compound, symmetry, system, theory, result, expt.
Ag2SiF6, #225, -, HSE06, calculated min. direct gap 4.95 eV; mass density 4.94 g/cc; energy relative to competing phases 27 meV atom⁻¹, -
Ba2PbSe4, #11, -, r2SCAN, mass density 5.54 g/cc; energy relative to competing phases 123 meV atom⁻¹; cohesive energy of the solid 3.88 eV per atom, -
beta1-NiZn, #123, -, r2SCAN, mass density 8.91 g/cc; energy relative to competing phases -51 meV atom⁻¹; cohesive energy of the solid 3.32 eV per atom; electronic DOS g(E_F) 0.27 per eV per atom, -
LiCaAlF6, P312, -, r2SCANh, calculated min. direct gap 10.04 eV; mass density 3.02 g/cc; energy relative to competing phases -19 meV atom⁻¹, "LiCaAlF6 (P-31c): optical gap = 11.07 eV (VUV absorption edge at 112 nm); LiCaAlF6 (trigonal, P-31c): density = 2.99 g/cm³ (300 K)"
Na2MnTe2, #156, -, r2SCAN, mass density 3.96 g/cc; cohesive energy of the solid 2.84 eV per atom, -
RbCdSb, #187, start: HSE06, G0W0@HSE06, lowest direct HSE06+G0W0 bandgap 0.89 eV; E_g^dir − E_g (HSE06+G0W0) 0.13 eV, -
Bi2Be2O5, #15, -, HSE06, net magnetization 0.00 Bohr magnetons per atom, -
Sn2SI2, C2/m, -, an optimally tuned hybrid (PBE-based), tuned short-range Fock exchange fraction α 35.9 %; quadratic spread of the Wannier function used to tune the functional 3.09 Å², -
Sr2GeN2, #135, -, HSE06, calculated E_g 0.38 eV, -
CuNi3Sn2S8, #44, -, r2SCAN, mass density 4.78 g/cc; energy relative to competing phases 42 meV atom⁻¹; cohesive energy of the solid 3.88 eV per atom; electronic DOS g(E_F) 0.42 per eV per atom, -
VRuBe2, #139, NSP calculation, r2SCAN, ΔE_f -0.15 eV per atom, -
MoFeSi, Pnma, -, r2SCAN, mass density 7.63 g/cc; energy relative to competing phases 32 meV atom⁻¹; cohesive energy of the solid 5.29 eV per atom; electronic DOS g(E_F) 0.52 per eV per atom, -
EuIrGe, #62, -, PBE, average volume per atom 20.1 Å^3/atom, -
La3CuO6, C2/m, no spin, r2SCAN+U, ΔE_f -2.99 eV per atom, -
Na2CuSbS4, I-42m, -, r2SCAN, average volume per atom 24.4 Å^3/atom, -
UW3B6, #187, -, r2SCAN, average volume per atom 10.3 Å^3/atom, -